Computed values

orthorhombic Cu6AlGe [Pmm2, orthorhombic] / PBEsol+D3 (remark: doubtful: it includes the strain energy of another functional's geometry) / formation energy: -0.1 eV per atom
ZrSSe, freestanding sheet / r2SCAN / ionization potential: 6.3 eV
tetragonal In2GaP3 [I-4m2, tetragonal] / HSE06@PBE / calculated min. direct gap: 1.575 eV
tetragonal NiCuAl4 [P4/mmm, tetragonal], on the lattice of AgCuAl4 / LDA / near-Fermi-level density of states (DOS, window half-width ≈ 0.2 eV): 0.390 states/eV per atom
orthorhombic Nb2Se5 [Pmmn, orthorhombic] / SevenNet-0 (machine-learned potential) / formation energy: -0.5 eV per atom
Co4NiSi10 [I4/m], -2.25% biaxial strain in the (001) plane / PBE / calculated energy gap: 0.0 eV
Hf3ZrO8 [I-42m], -3% uniaxial strain along [001] / PW91 (remark: doubtful) / hole effective mass (harmonic mean over directions): 1.496 m₀
hexagonal TaVN2 [P-6m2, hexagonal], -2% biaxial strain in the (0001) plane / PET-OMAD-S (machine-learned potential) (remark: without LO-TO splitting) / highest-frequency Γ mode without LO–TO splitting: 649 cm-1
MnFePt6 [Fm-3m] / PET-OMat-S (machine-learned potential) / polycrystalline longitudinal sound velocity: 4.157 km/s / isotropic aggregate V_S: 2.076 km/s / θ_D from the mean sound velocity: 281.0 K
tetragonal TiNb2N3 [I4/mmm, tetragonal] / r2SCAN / near-Fermi-level density of states (DOS, window half-width ≈ 0.2 eV): 0.469 states/eV per atom
trigonal GeSc4Te7 [P-3m1, trigonal], +1.6% biaxial strain in the (0001) plane, other dimensions held / LAK / electron band mass: 0.73 m₀
Pd4C [Pm-3m] / r2SCAN / N(E_F): 0.678 states/eV per atom
rhombohedral ordered Mg0.75Zn0.25O [R-3m, rhombohedral], +1% uniaxial strain along [11-20], other dimensions held / PBE / average nearest-neighbor distance: 2.130 Å / smallest first-neighbour distance of zinc: 2.161 Å / longest Zn bond length in the first coordination shell: 2.174 Å
tetragonal Pb3ZrHf2O9 [P4mm, tetragonal] / PBE / calculated energy gap: 2.2 eV
alpha-quartz silicon dioxide [P3_221, trigonal], -1.2% uniaxial strain along [0001] / PBE / average volume per atom: 13 Å³ per atom [lab value: unstrained SiO2 (P3221): volume 12.55 Å³/atom (diffraction)]
tetragonal aluminum orthophosphate [I-4, tetragonal] / r2SCAN (remark: without LO-TO splitting) / highest-frequency Γ mode without LO–TO splitting: 1117 cm-1
monoclinic SnMoSe4 [P2/m, monoclinic] / rev-vdW-DF2 / average volume per atom: 23 Å³ per atom
Ba2Sc4HfZrO12 [Pm] / HSE06 / calculated energy gap: 5.0 eV
tetragonal NbW2Re [P4mm, tetragonal] / PBEsol / near-Fermi-level density of states (DOS, window half-width ≈ 0.2 eV): 0.497 states/eV per atom / G_VRH: 138.9 GPa / aggregate Young's modulus Y (VRH): 361.6 GPa / c11: 506.1 GPa / c12: 209.6 GPa / c13: 200.9 GPa
orthorhombic WMoC [Pnc2, orthorhombic], +3% uniaxial strain along [100], other dimensions held / PBEsol / near-Fermi-level density of states (DOS, window half-width ≈ 0.4 eV): 0.533 states/eV per atom / E_strain: 17.64 meV/atom / σ (uniaxial, tension positive): 15.11 GPa
hexagonal FeBC [P6_3mc, hexagonal] / PET-OMat-S (machine-learned potential) / G_VRH: 113.3 GPa / aggregate Young's modulus Y (VRH): 272.6 GPa / c11: 553.3 GPa / c12: 155.7 GPa / c13: -0.95 GPa / c33: 199.0 GPa
trigonal PdCuCoSn [P3m1, trigonal] / PBEsol / lowest ω_opt(Γ) (< 0 if imaginary): 116.5 cm-1
tetragonal NaTiNb2O6 [P4/mmm, tetragonal] / PBE / formation energy: -2.2 eV per atom
rhombohedral LaNiO3 [R-3c, rhombohedral] / r2SCAN / largest local magnetic moment (spin contribution): 1.030 μB
cubic cesium lead tribromide / AM05 / calculated energy gap: 1.6 eV
cubic ScHg2SbO6 [Fm-3m, cubic] / PBE / formation energy: -1.3 eV per atom
TiNiSi [F-43m] / revPBE / electron band mass: 0.93 m₀
monoclinic FeCoMn2B4 [Pm, monoclinic] / PBE / calculated energy gap: 0.0 eV
orthorhombic MgZn5S6 [Pmm2, orthorhombic] / PBEsol / lowest ω_opt(Γ) (< 0 if imaginary): 47.68 cm-1 / mean electronic dielectric constant ε_∞: 5.695 / directionally averaged long-wavelength refractive index: 2.386
MgSnN2 [P3m1] / LDA / formation energy: -0.5 eV per atom
tetragonal NaLiLu2O4 [I-4m2, tetragonal] / MACE-MPA-0 (machine-learned potential) / average volume per atom: 12 Å³ per atom
antifluorite dipotassium telluride, +3.6% shear strain between [001] and [110] / PBE / average nearest-neighbor distance: 3.530 Å / smallest first-neighbour distance of potassium: 3.530 Å / longest K bond length in the first coordination shell: 3.607 Å